First-principles data

According to r2SCAN meta-GGA, AlMo4GeC2 (space group P-6m2) (-1.2% equibiaxial strain in (10-10)) has a lattice constant c of 12.84 Å, a mass per unit volume of 8.043 g/cm^3, an average nearest-neighbor distance of 2.257 Å, a minimum first-shell distance around Mo of 2.099 Å, a longest Mo–X distance (X = first-shell neighbor) of 2.137 Å and an εzz (z normal to the (10-10) plane) of 1.061 %.

According to EAM (force field), CoNi5 (space group P-62m) (+1% biaxial strain in the (0001) plane) has a strain energy of 2.587 meV atom⁻¹ and an average in-plane stress (tensile positive) of 3.610 GPa.

At the r2SCAN meta-GGA level, Ag3BrI2 (space group Imm2) shows a transverse sound velocity vt of the polycrystalline aggregate of 0.878 km s⁻¹ and a Debye temperature ΘD from the average sound velocity of 92.02 K.

At the r2SCAN meta-GGA level, Mo5Nb2 (space group C2/m) (-3% equibiaxial strain in (001)) shows a DOS near EF (about ±0.2 eV) of 0.499 states/eV per atom, a strain energy of 42.77 meV atom⁻¹ and an average in-plane stress (tensile positive) of -14.43 GPa.

At the HSE06 hybrid DFT level, RbUO3Cl (space group P21/m) (+3% uniaxial strain along [100], other dimensions held) shows a calculated lowest direct bandgap of 3.815 eV.

At the r2SCAN meta-GGA level, Pt3Ir3Rh2 (space group C222) shows an average volume per atom of 14.5 Å^3/atom.

According to r2SCAN meta-GGA, ramsdellite-type titania (+3% uniaxial strain parallel to [010]) has an orientationally averaged effective hole mass (harmonic average) of 1.618 m0, a strain energy of 10.60 meV atom⁻¹ and a uniaxial tensile stress (negative in compression) of 9.770 GPa. In experiments on unstrained TiO2 (anatase, I41/amd), the hole mass is 0.8 m_e.

At the HSE06 hybrid DFT level, thortveitite-type manganese pyrovanadate (-2.4% equibiaxial strain in (001)) shows a maximum site-projected spin moment of 4.351 μ_B, a strain energy of 4.738 meV atom⁻¹ and an average in-plane stress (tensile positive) of -2.446 GPa. Experimentally, unstrained Mn2V2O7 (alpha, triclinic, P-1) has an ordered moment of 5.19 μB (single crystal, for Mn, 4 K, single-crystal neutron diffraction refinement).